* AuScGe [F-43m, #216]: LDA mean atomic volume 19 Å3/atom [measured: AuScGe (P63mc): volume = 18.34 Å³/atom (diffraction)]
* InCd2NaSeS3 [Cm, #8]: HSE06 NaCd2InS4–NaCd2InSe4 mixing energy (I-42m endmembers as reference) 2.257 meV per atom
* Pd3RhSc4 [P4/mmm, #123]: r2SCAN formation energy per atom -1.0 eV per atom
* MoNaCsCl6 [P312, #149], under biaxial strain of +1.2% in the (0001) plane: r²SCAN+rVV10 maximum atom-resolved spin moment 1.522 μ_B
* alpha-strontium metasilicate, under biaxial strain of +1.6% in the (100) plane: PBEsol (remark: without LO-TO splitting) highest phonon wavenumber at q = 0 (without LO–TO splitting) 1108 cm^-1
* CsSnF2Br [Cm]: PBEsol static dielectric constant κ 13
* Sr3As2 [P-3m1]: PBEsol me* 0.42 m_0
* WZrS3Te [P3m1, #156]: vdW-DF2 mean atomic volume 25 Å3/atom
* BiNaTe2 [R-3m, #166]: r2SCAN unit-cell parameter a 4.483 Å, lattice parameter c 22.76 Å, mass density 6.126 g/cm3, ⟨dNN⟩ 3.183 Å, mean interatomic distance between bismuth and its 6 nearest neighbouring atoms 3.156 Å
* SrCs2F4 [I4/mmm, #139], at a pressure of 4 GPa: r2SCAN minimum optical phonon frequency ω_min at the Γ point (imaginary modes negative) 44.49 cm^-1
* TaSi5C6 [P3m1]: HSE06 (remark: doubtful: it includes the strain energy of another functional's geometry) formation energy per atom -0.1 eV per atom
* Cs2O8IBr [I-4m2, #119], under biaxial strain of +0.5% in the (001) plane: r²SCAN+D3(BJ)-ATM computed direct band gap 3.339 eV
* FePtAl2 [P4/mmm]: TPSS electronic DOS in a window of about ±0.2 eV centered on the Fermi energy 0.220 states/eV per atom, mean Fermi speed 5.743 10⁵ m/s
* SnPb3S4 [R-3m, #166]: HSEsol+SOC (remark: doubtful: the gap is so narrow that the bands may be crossed or inverted) computed direct band gap 0.085 eV
* AlB2P3 [P3m1, #156]: r2SCAN minimum optical phonon frequency ω_min at the Γ point (imaginary modes negative) 123.8 cm^-1
* BiCaKI6 [P312, #149]: MACE-MPA-0 (machine-learned potential) elastic tensor component C44 2.56 GPa, νH 0.326, aggregate compressional wave velocity VP 1.743 km/s, transverse acoustic velocity vT in polycrystalline form 0.885 km/s, θD^el 80.59 K
* GaAl4P5 [I-4m2], on the lattice of GaAl4As5: PBEsol computed band gap 1.6 eV
* ZnBaAsF [P4/nmm, #129]: HSE06 computed direct band gap 1.019 eV
* GaIn2F5 [I4mm, #107], uniaxial [110] strain of -1%: r²SCAN+rVV10 minimum optical phonon frequency ω_min at the Γ point (imaginary modes negative) 51.42 cm^-1
* InAl3N2As2 [Cm]: HSE06 electronic DOS in a window of about ±0.2 eV centered on the Fermi energy 0.040 states/eV per atom
* LiNbO3-type magnesium metatitanate [R3c, #161]: optB88-vdW mh* (harmonic average over directions) 1.957 m_0
* ZnHg2Cd2Se5 [R3m, #160]: r2SCAN mean atomic volume 28 Å3/atom
* Ru5Ta [P-62m, #189]: PET-OMAD-S (machine-learned potential) formation energy per atom -0.1 eV per atom
* BiTl2Ag3O6 [C2/m, #12]: HSE06 transverse acoustic velocity vT in polycrystalline form 1.652 km/s, θD^el 216.7 K